Calculated properties

## Hf2 S3 Sn1 Te5 Ti1 [Pm]
SOGGA results
average DOS within approximately ±0.4 eV of the Fermi level: 0.357 states/eV per atom

## hafnium germanate (HfGeO4) [P-42_1m], (100) facet, 11.6 Å film
HISS results
E_vac − E_VBM: 9.3 eV

## C3 N2 Ti6 [C2/m]
PET-OMat-S (machine-learned potential) results
remark: without LO-TO splitting
maximum zone-center phonon frequency (no LO-TO splitting): 726 cm^-1

## Al1 Ge4 Hf2 [P-4m2], zinc at the aluminum position, 25% Zn
r2SCAN results
cell length a: 3.744 Å
c-axis lattice parameter: 9.256 Å
mean dopant–neighbour distance over the 4 closest atoms: 2.473 Å
change in cell volume per atom: -0.496 %

## GeP [R3m], sheet, 4 layers
HSE12 results
computed minimum direct band gap: 2.306 eV
experiment: bulk GeP (C2/m): band gap = 0.9 eV

## Cu1 Pd2 Sc3(110) slab [P4/mmm], 4.6 Å film
TM results
E_vac − EF: 3.5 eV

## N1 Ti1 V1(100) slab [P4/nmm], 7.5 Å film
rVV10 results
average DOS within approximately ±0.2 eV of the Fermi level: 0.775 states/eV per atom

## Nb3 O14 Sb1 Sr4 [Cm]
r2SCAN results
density: 5.249 g/cc
average nearest-neighbor distance: 2.030 Å
cell length a: 27.24 Å
unit-cell parameter b: 3.962 Å
c-axis lattice parameter: 5.716 Å
lattice parameter β (conventional cell): 90.08 °

## GdBiS3 [Cm]
MACE-MPA-0 (machine-learned potential) results
ΔEf: -1.1 eV atom⁻¹

## LiInMn4Rh6 [I4/mmm]
PET-OMat-S (machine-learned potential) results
B0: 146 GPa

## C4 Mo1 Ti2 Zr1(11-20) slab [R3m], 7.8 Å film
PBEsol results
E_vac − EF: 3.8 eV

## ordered InTe0.5Se0.5 [P3m1], neutral selenium vacancy (site 2 of 2), 32-atom cell
rev-vdW-DF2 results
computed energy separation between the highest filled and lowest empty states: 0.134 eV

## LiFeSi2O6 [C2/c], Ge substituting for Fe, 1 in 4
r2SCAN+rVV10 results
remark: not the ground state
substitution energy: 0.1 eV

## TaWMo [Fmm2], (100) surface, 7.9 Å film
rev-vdW-DF2 results
remark: doubtful: it includes the strain energy of another functional's geometry
E_surf: 3.8 J m-2

## C1 Si6 [R3m], aluminum at the carbon position (site 1 of 2), 1 in 8
HISS results
average DOS within approximately ±0.4 eV of the Fermi level: 0.102 states/eV per atom

## As2 Ga1 In2 P1 [Pm]
B3LYP results
remark: doubtful: it includes the strain energy of another functional's geometry
enthalpy of mixing ΔH_mix from the Pm end members In3PAs2 and Ga3PAs2: 19.88 meV/atom

## YGeBi [Cmcm]
SevenNet-0 (machine-learned potential) results
remark: without LO-TO splitting
maximum zone-center phonon frequency (no LO-TO splitting): 136 cm^-1

## CaMnFeSi2 [I-4m2], (100) surface, 3.8 Å film
r2SCAN results
average nearest-neighbor distance: 2.478 Å
film thickness t from the outermost nuclear positions: 2.817 Å
smallest interatomic separation: 2.278 Å

## Cd3 Hg3 S4 Se2 [P3m1], neutral sulfur vacancy (site 1 of 4), 36-atom cell
r2SCANh results
remark: doubtful
computed largest Eg near the Fermi energy: 1.024 eV

## Al1 Hf2 Ni9 [P4/mmm], iron at the nickel position (site 3 of 4), 1 in 36
PBEsol results
substitution energy: 1.0 eV

## cobalt monogermanide (CoGe) [Pnma], (001) facet, 6.0 Å film
PET-OMat-S (machine-learned potential) results
E_surf: 1.6 J m-2

## Ag1 Cu3 In1(001) slab [P-1], 12.1 Å film
N12 results
average DOS within approximately ±0.2 eV of the Fermi level: 0.362 states/eV per atom

## Mg2 O4 V1 [Fd-3m], chromium at the vanadium position, 1 in 4
r2SCAN results
remark: doubtful: this method may have relaxed the cell to another structure than the given one
average DOS within approximately ±0.4 eV of the Fermi level: 0.196 states/eV per atom

## Al4 O7 V1 [Cmcm]
LDA+U results
largest atomic spin magnetic moment: 2.710 μ_B